Calculated properties

Formula & Symmetry & experimental value & Method & Remark & Result \\
\hline
Y2AgF7 & R-3m & - & hybrid DFT (HSE06) & - & calculated minimum vertical gap between the valence and conduction bands 4.70 eV; calculated band gap including spin-orbit coupling 4.56 eV; calculated minimum direct band gap with spin-orbit coupling 4.56 eV \\
rhombohedral Sn$_{2}$SeS$_{3}$ & R$\bar{3}$m & - & hybrid DFT (HSE06) & - & calculated minimum vertical gap between the valence and conduction bands 1.63 eV; calculated band gap including spin-orbit coupling 1.53 eV; calculated minimum direct band gap with spin-orbit coupling 1.53 eV \\
C14H10BrN3O3 & P1 & - & hybrid DFT (HSE06) & - & calculated minimum vertical gap between the valence and conduction bands 3.20 eV; calculated band gap including spin-orbit coupling 3.05 eV \\
monoclinic LiTmIn$_{2}$Cl$_{6}$ & P2$_{1}$/c & - & hybrid DFT (HSE06) & 4f levels left out & calculated minimum vertical gap between the valence and conduction bands 4.32 eV \\
trigonal FrCaBiCl$_{6}$ & P312 & - & hybrid DFT (HSE06) & - & calculated minimum vertical gap between the valence and conduction bands 5.14 eV; calculated band gap including spin-orbit coupling 3.88 eV; calculated minimum direct band gap with spin-orbit coupling 3.92 eV \\
monoclinic Sr$_{2}$ZnMoO$_{6}$ & C2/m & - & DFT (r2SCAN) & - & calculated minimum vertical gap between the valence and conduction bands 2.71 eV \\
monoclinic Rb$_{3}$SiTe$_{3}$ & C2/m & - & r2SCAN+rVV10 & - & calculated minimum vertical gap between the valence and conduction bands 2.38 eV; calculated band gap including spin-orbit coupling 2.04 eV \\
Na6GaF12 & R-3 & - & hybrid DFT (HSE06) & - & calculated minimum vertical gap between the valence and conduction bands 3.15 eV \\
monoclinic V$_{2}$O$_{5}$ & C2/m & V2O5 (Pmmn): smallest direct gap 2.3 eV (powder, diffuse reflectance) & GW (G0W0 from r2SCAN) & - & calculated minimum vertical gap between the valence and conduction bands 3.29 eV; spectral weight of the quasiparticle peak at the VBM 0.71; quasi-particle pole strength at the conduction band bottom 0.71 \\
rhombohedral BaZn$_{2}$(PO$_{4}$)$_{2}$ & R$\bar{3}$ & - & hybrid DFT (HSE06) & - & calculated minimum vertical gap between the valence and conduction bands 6.13 eV; calculated band gap including spin-orbit coupling 6.12 eV \\
monoclinic LiTl$_{3}$Ce$_{2}$Se$_{6}$ & C2/m & - & r2SCAN+rVV10 & - & calculated minimum vertical gap between the valence and conduction bands 0.63 eV; calculated band gap including spin-orbit coupling 0.55 eV \\
trigonal FrK$_{2}$Yb(PO$_{4}$)$_{2}$ & P$\bar{3}$m1 & - & hybrid DFT (HSE06) & - & calculated minimum vertical gap between the valence and conduction bands 4.41 eV \\